Within DFT-HSE06, orthorhombic cesium dysprosium cadmium telluride (CsDyCdTe3) (Cmcm) (remark: 4f levels left out) is found to have a computed smallest valence-to-conduction band separation at the same k-point of 2.26 eV.
Within DFT-HSE06, Sr5CaO6 (C2/m) is found to have a computed smallest valence-to-conduction band separation at the same k-point of 4.95 eV, a computed SOC-corrected band gap of 4.82 eV, a volumetric mass density of 4.80 g/cm³ and an energy relative to competing phases of 16 meV/atom.
Within DFT-HSE06, calcite-type AlBO3 (R-3c) is found to have a computed smallest valence-to-conduction band separation at the same k-point of 8.05 eV.
Within DFT-HSE06, inverse spinel O4SnZn2 (Imma) is found to have a computed smallest valence-to-conduction band separation at the same k-point of 2.86 eV.
Within DFT-HSE06, monoclinic gallium telluride (Ga2Te5) (C2/m) is found to have a computed smallest valence-to-conduction band separation at the same k-point of 1.08 eV and a computed SOC-corrected band gap of 0.69 eV. Experiment gives Ga2Te5 (I4/m) a smallest direct gap of 1.36 eV (film, optical absorption corrected for scattering).
cubic INa3O (Pm-3m) was studied in DFT-HSE06, where its computed smallest valence-to-conduction band separation at the same k-point equals 3.47 eV.
rhombohedral zinc indium tin oxide (ZnIn2SnO6) (R3) was studied in DFT-HSE06, where its computed smallest valence-to-conduction band separation at the same k-point equals 3.00 eV and its computed SOC-corrected band gap equals 2.97 eV.
orthorhombic magnesium vanadium nitride (Mg5VN5) (Pbcm) was studied in DFT-HSE06, where its computed smallest valence-to-conduction band separation at the same k-point equals 3.03 eV.
orthorhombic Ca5N5P (Pbcm) was studied in DFT-HSE06, where its computed smallest valence-to-conduction band separation at the same k-point equals 2.94 eV.
La2Bi2Ti3O12 (I4/mmm) was studied in DFT-HSE06, where its computed smallest valence-to-conduction band separation at the same k-point equals 3.91 eV, its volumetric mass density equals 7.16 g/cm³ and its energy relative to competing phases equals 7 meV/atom.
Within DFT-HSE06, tetragonal strontium mercury chloride (SrHgCl4) (I41/a) is found to have a computed smallest valence-to-conduction band separation at the same k-point of 4.09 eV.
Ag2HgSiSe4 (I-42m) was studied in DFT-HSE06, where its computed smallest valence-to-conduction band separation at the same k-point equals 0.96 eV.